First-principles data

DFT-LDA predicts that FeGe in Pm-3m has a calculated band gap of 0.0 eV. In the lab, FeGe (hexagonal kagome (CoSn type), P6/mmm) shows a band gap of 0 eV (metallic, no gap).

DFT (PBEsol) predicts that Ga3InAs4 in Amm2 has a heat of formation of -0.3 eV per atom.